1. Na2CrF4 [#14], (010) surface plane, 4.7 Å film: SCAN+rVV10 maximum atom-resolved spin moment 3.683 μ_B
2. sodalite-type Ca4Al6O13, substitutional carbon impurity at the aluminum site (C_Al), 1 in 12: PET-OMat-S (machine-learned potential) substitution energy 6.24 eV
3. ScPdAuAg [I-4m2], neutral Au-on-Sc antisite, 32-atom cell, from the pure elements: HSE06 (remark: doubtful: it includes the strain energy of another functional's geometry) formation energy E_f 2.11 eV
4. Zr4NbPd3, slab cut parallel to the (110) plane, about 7 Å thick: PBEsol density of states N(E) averaged over approximately E_F ± 0.2 eV 1.335 states/eV per atom
5. cubic spinel MgV2O4: mBEEF (remark: not the ground state) density of states N(E) averaged over approximately E_F ± 0.4 eV 0.524 states/eV per atom, near-E_F spin polarization 100 %, maximum atom-resolved spin moment 1.924 μ_B; vs measured: ordered moment = 0.47 μB (for V, the component along c, at a low temperature, by neutron diffraction, on a single crystal)
6. Y3C2, (11-20) film, about 7 Å thick, with Sc for the outermost Y: rVV10 calculated band gap 0.00 eV
7. In3Ga3AlAs7 [#1], neutral antisite aluminum on the gallium sublattice (Al_Ga) (site 2 of 3), 28-atom cell, from the pure elements: r²SCAN+D4 (remark: doubtful: it includes the strain energy of another functional's geometry) formation energy E_f -0.35 eV
8. InSnSb [#156], substitutional magnesium impurity at the indium site (Mg_In), 1 in 9: PBEsol (remark: doubtful) substitution energy -0.27 eV
9. BaScSi [#129], (100) surface plane, 11.9 Å film: LDA (remark: doubtful: it includes the strain energy of another functional's geometry) surface energy per unit area 1.00 J m⁻²
10. MgGa5 [#12], (110) surface plane, 11.0 Å film: TASK (remark: doubtful) density of states N(E) averaged over approximately E_F ± 0.2 eV 0.306 states/eV per atom
11. Ta2Nb2RuCo7 [#12], substitutional platinum impurity at the cobalt site (Pt_Co) (site 3 of 4), 1 in 21: MACE-MPA-0 (machine-learned potential) substitution energy -0.51 eV
12. ordered Cd0.8Hg0.2Te [#119], (100) surface plane, 4.6 Å film: PBEsol ionization potential (IP) 5.27 eV
13. CuGaSn2O6 [#146]: PBEsol density of states N(E) averaged over approximately E_F ± 0.4 eV 0.599 states/eV per atom
14. Ba2MgAu4Si3 [#115], neutral silicon vacancy (V_Si) (4-fold site), 40-atom cell: r2SCAN density of states N(E) averaged over approximately E_F ± 0.4 eV 0.427 states/eV per atom
15. Ti2Pd, slab cut parallel to the (101) plane, about 12 Å thick, with Bi for the outermost Ti: HISS density of states N(E) averaged over approximately E_F ± 0.2 eV 0.526 states/eV per atom
16. Sr2PbSnO6 [#14]: HSE06 average volume per atom 13.9 Å^3/atom
17. Ni3Pd2Ag3 [#5]: PBEsol average volume per atom 13.8 Å^3/atom
18. AgCdAlTe3 [#8]: DD-r²SCANH calculated widest band gap in the vicinity of the Fermi level 1.594 eV, calculated ε(lowest unoccupied) − ε(highest occupied) 1.594 eV
19. BaPd2Cu3 [#191], neutral copper vacancy (V_Cu), 36-atom cell, from the pure elements: r2SCAN formation energy E_f 0.87 eV
20. FeCo3Ga2 [#123]: PBEsol frequency of the lowest Γ-point optical mode (negative values denote imaginary frequencies) 135.2 1/cm
21. AgPd5Al [#1]: r²SCAN-L (remark: doubtful: it includes the strain energy of another functional's geometry) enthalpy of formation -0.33 eV/atom
22. beta-KSiH3 [Pnma], neutral H interstitial, 40-atom cell, from the pure elements: PBEsol formation energy E_f 0.80 eV
23. antiperovskite Cu4N: MS1 density of states N(E) averaged over approximately E_F ± 0.4 eV 0.327 states/eV per atom
24. CdHg2Te3 [Cc], (010) surface, 20.7 Å film: N12 ionization potential (IP) 4.67 eV